According to MACE-MPA-0+D3(BJ) (machine-learned potential), the (100) surface of SrCaZnP2 (Cmc21, orthorhombic) (t_film = 8.2 Å) has a surface formation energy of 1.25 J m-2. At the optPBE-vdW level, a neutral cobalt vacancy (site 3 of 3) in Co3Ni5 (Pmm2, orthorhombic) (calculated in a cell of 32 atoms) shows a density of states within about 0.4 eV of the Fermi energy of 1.295 states/eV per atom, a spin polarization near the Fermi level of -65.53 %, a cell spin magnetic moment of 30.35 Bohr magnetons and a maximum local spin moment of 1.725 Bohr magnetons. At the DFT-r2SCAN level, a (100) film of SrLa4Pt4 (about 10 Å thick (on the ordered crystal's own axes), with Y for the outermost La) shows an electron work function of 3.11 eV. According to DFT-PBEsol, the (101) surface of Au2In (I4/mcm, tetragonal) (t_film = 9.1 Å) has an electron work function of 4.65 eV. At the DFT-r2SCAN level, the (11-20) surface of InGa2N2As (P3m1, trigonal) (t_film = 3.6 Å) shows a surface formation energy of 0.51 J m-2. According to DFT-HSE06, Sr2Co2O5 (Cm, monoclinic) has a density of states within about 0.4 eV of the Fermi energy of 0.118 states/eV per atom, a spin polarization near the Fermi level of -37.50 % and a maximum local spin moment of 1.980 Bohr magnetons. Experiment gives SrCoO2.5 (Ima2) an ordered moment of 3.12 μB (for Co, give or take 0.13, the larger of two, on the octahedral site, at 10 K, by neutron diffraction, on a powder). At the HSEsol level, a (100) thin film of NiAu2In (approximately 8 Å in thickness, {110}-oriented with respect to the parent tetragonal axes) shows an electron work function of 4.73 eV. According to BLYP, LaPtPdIn (P-6m2, hexagonal) has a density of states within about 0.4 eV of the Fermi energy of 0.494 states/eV per atom.